DFT results

MgLuPt2Al2 (P-3m1, #164); HSE; calculated band gap: 0.0 eV
Ni5AuPd2 (Cmmm); EAM (force field); volume: 13 Å³/atom
HfGe2 (Fddd, #70); PET-OMat-S (machine-learned potential); volume: 18 Å³/atom [experimental value: HfGe2 (Cmcm): volume 18.03 Å³/atom (diffraction)]
La4Pd2Zn2BC (I4/mmm); TM; volume: 23 Å³/atom
Mg3HgS3Se (Cm, #8); vdW-DF3-opt1; calculated band gap: 1.5 eV
Be2CdHgS4 (I-4, #82); GLLB-SC; electron effective mass: 0.29 m_e
Ti2MoRu9 (P-3m1, #164); r²SCAN; volume: 14 Å³/atom
HfTiWSn (P4mm); GGA-PBEsol (remark: without LO-TO splitting); highest zone-center phonon: 267 cm-1
CsY2TlS4 (P-6m2, #187); HLE16; hole mass (harmonic mean over directions): 1.192 m_e
Ni2AgZn (P4/mmm, #123); HSE03; density of states within about 0.2 eV of the Fermi level: 0.219 states/eV per atom; mean Fermi velocity: 7.382 10⁵ m/s; shear modulus (Hill average): 51.61 GPa; Young's modulus (Hill average): 137.6 GPa; elastic constant C11: 174.1 GPa; elastic constant C12: 111.9 GPa
Sr2AlO4 (I4/mmm); GGA-PBEsol; formation energy: -2.7 eV/atom
BaZnGa3 (I-4m2); r2SCAN-L; formation energy: -0.4 eV/atom
Ca2IrAgC (P4/mmm, #123); GGA-PBEsol; formation energy: -0.3 eV/atom
BaInCu2 (R3m, #160); r²SCAN; density of states within about 0.2 eV of the Fermi level: 0.514 states/eV per atom; mean Fermi velocity: 5.029 10⁵ m/s; Drude plasma energy (mean over directions): 4.541 eV; Drude plasma energy (in the basal plane): 5.345 eV; Drude plasma energy (along c): 2.173 eV; resistivity times mean free path, ρλ (mean over directions): 19.64 10⁻¹⁶ Ω m²
Au2SnGeAs2 (P1, #1); GGA-PBEsol; volume: 23 Å³/atom
Fr2RbH3 (I4/mmm); WC; electron effective mass: 0.43 m_e
Hf3Pd2Zn (P4mm, #99); MACE-MPA-0 (machine-learned potential); bulk modulus: 129 GPa
K2SrOsO6 (Fm-3m, #225); HSE; calculated smallest direct gap: 2.091 eV
BaSrMnWO6 (F-43m, #216); HSE; calculated band gap: 2.4 eV
ZnO (P63mc, #186), (11-20)-plane biaxial strain: -0.5%; Tersoff (force field); volume: 12 Å³/atom
La2GaSbTe6 (Cm, #8), at the lattice parameters of La2InSbTe6; r2SCAN+D3(BJ) (remark: without LO-TO splitting); highest zone-center phonon: 238 cm-1
Ti2Cr (Cmcm, #63), uniaxial strain ∥ [010]: +2.4%, transverse dimensions constant; TPSS; calculated band gap: 0.0 eV
Ru4Zn2GaGe (P4/mmm); SevenNet-l3i5 (machine-learned potential); elastic constant C44: 48.12 GPa; Poisson's ratio (Hill average): 0.388; longitudinal speed of sound in a polycrystal: 4.965 km/s; transverse speed of sound in a polycrystal: 2.125 km/s; elastic Debye temperature: 297.0 K
MgCaPt2Al2 (P-3m1, #164); LDA; density of states within about 0.2 eV of the Fermi level: 0.397 states/eV per atom
Ag2InAlS2Se2 (C2, #5); r²SCAN; formation energy: -0.7 eV/atom
NaICl6 (R-3); r²SCAN; bulk modulus: 13 GPa
Rb2HfBr6 (I4/m, #87); PET-OMat-S (machine-learned potential); formation energy: -1.8 eV/atom
TiRhSn (P63/mmc, #194); GGA-PBEsol; volume: 16 Å³/atom
LaTiPt2Ge2 (P-3m1, #164); LDA; calculated band gap: 0.0 eV
stannite Cu2ZnGeSe4, shear strain of +1.8% between the [001] and [100] directions; CHGNet 0.3.0+D3(BJ) (machine-learned potential) (remark: without LO-TO splitting); highest zone-center phonon: 199 cm-1
CaAlAg4 (F-43m, #216); GGA-PBEsol (remark: without LO-TO splitting); highest zone-center phonon: 254 cm-1
Rb2TeO3 (P321, #150), (0001)-plane biaxial strain: -1.5%; PET-OMAD-S (machine-learned potential) (remark: without LO-TO splitting); highest zone-center phonon: 739 cm-1